Computed values

| Formula | Space group | Case | measured | Theory | Theoretical widest gap in the density of states around E_F [eV] | Theoretical highest occupied to lowest unoccupied eigenvalue gap [eV] |
|---|---|---|---|---|---|---|
| rhombohedral Li2O | R-3m | neutral O monovacancy, biaxially strained by +1.6% in the (111) plane, cell of 24 atoms | undoped Li2O (Fm-3m): band gap 8.0 eV | DFT-PBE | 2.123 | 1.961 |
| rhombohedral GeSe | R3m | - | GeSe (orthorhombic): band gap 1.2 eV (approximate value) | PBE0@PBE | 1.069 | 1.069 |
| SiO2 | P6322 | - | SiO2 (amorphous): band gap 8.9 eV (approximate) | r2SCAN+D3(BJ) | 6.163 | 6.163 |
| orthorhombic ordered W0.25Mo0.75Te2 | Pmm2 | neutral Te monovacancy (site 2 of 4), 24-atom supercell | - | HSE06@PBE | 0.618 | 0.618 |